Simulation summary

- Ag-Al compound Ag3Al (space group R-3m): EAM (force field) volume 16.8 Å³/atom
- AgAl4 (space group I4/mmm): HISS volume 16.4 Å³/atom
- GeS2 (space group Fdd2): PET-MAD-S 1.6 (machine-learned potential) (remark: doubtful: it relaxed to a cell whose proportions differ from the given one's by over 8%) volume 26.8 Å³/atom [expt.: volume = 24.82 Å³/atom (diffraction)]
- C15 Co2Ti (space group Fd-3m): PBEsol volume 11.7 Å³/atom [expt.: volume = 12.55 Å³/atom (diffraction)]
- Ta-W compound TaW (space group Cmmm): SCAN volume 16.4 Å³/atom
- hafnium zirconium boride (HfZrB2) (space group Amm2): PBEsol volume 12.9 Å³/atom
- ScLiK2I2Br4 (space group I4/m), -0.75% (110) biaxial strain: r²SCAN volume 31.9 Å³/atom
- half-Heusler RhScTe: PET-OMAD-S (machine-learned potential) volume 20.2 Å³/atom
- CdLu3N (space group Pm-3m): MACE-MPA-0 (machine-learned potential) volume 20.7 Å³/atom
- La-Au compound LaAu4 (space group I4/mmm): MS-B86bl volume 21.3 Å³/atom
- In3Ga5Se5S3 (space group P3m1), at 3 GPa: HSE06+D3(BJ) volume 22.6 Å³/atom
- PbHfSe3Te (space group P3m1), +2.4% (0001) biaxial strain: rVV10 volume 29.4 Å³/atom
- Pb5SSeTe3 (space group R3m): PBEsol volume 30.7 Å³/atom
- C2GeSi5 (space group P3m1): LDA volume 14.6 Å³/atom
- ZnCu2SiS4 (space group Pmn2_1): HSE06 volume 18.3 Å³/atom [expt.: volume = 18.26 Å³/atom (296 K, diffraction)]
- Co-Pd-Sn compound CoPdSn4 (space group P4/mmm): HSE06 volume 20.7 Å³/atom
- Ga5AlSb6 (space group P3m1): PBEsol volume 28.6 Å³/atom
- Ta-W compound Ta3W2 (space group I4/mmm): mBEEF volume 16.4 Å³/atom
- La-Cu-Au compound La10CuAu (space group I4/mmm): AM05 volume 31.1 Å³/atom
- rubidium magnesium arsenide (RbMg4As3) (space group P4/mmm): PET-OMat-S (machine-learned potential) volume 26.6 Å³/atom
- Cd2Pb4S3Se3 (space group C2/m): HSE06 volume 26.0 Å³/atom
- MgCd4Se2Te3 (space group R3m): PET-MAD-S 1.6+D3(BJ) (machine-learned potential) volume 31.7 Å³/atom
- AlCdAsO (space group Pca2_1): optPBE-vdW volume 19.8 Å³/atom
- Y-Zn-Ga compound YZn3Ga4 (space group P4/mmm): HSE06 volume 18.4 Å³/atom
- wurtzite MgTe, +1.5% (0001) biaxial strain: WC volume 33.9 Å³/atom [expt.: unstrained MgTe (P63mc): volume = 33.00 Å³/atom (diffraction)]
- GeSbS3 (space group R3m): rVV10 volume 22.7 Å³/atom
- Hf3TeSe5 (space group P31m): rVV10 volume 27.0 Å³/atom
- strontium tin oxide (Sr2SnO4) (space group P2_1/m), under 4 GPa: r²SCAN volume 16.6 Å³/atom
- calcium rhodium fluoride (CaRhF6) (space group R-3): SevenNet-l3i5 (machine-learned potential) volume 15.8 Å³/atom
- Ta-Ti-Mo compound TaTi3Mo4 (space group Pmmm): PBEsol volume 15.6 Å³/atom
- Ca2LiNS (space group P4/mmm): PET-MAD-S 1.6+D3(BJ) (machine-learned potential) volume 17.3 Å³/atom
- indium gallium aluminum phosphide (In2Ga4AlP7) (space group Imm2), uniaxial strain ∥ [100]: -2%: PBEsol volume 21.4 Å³/atom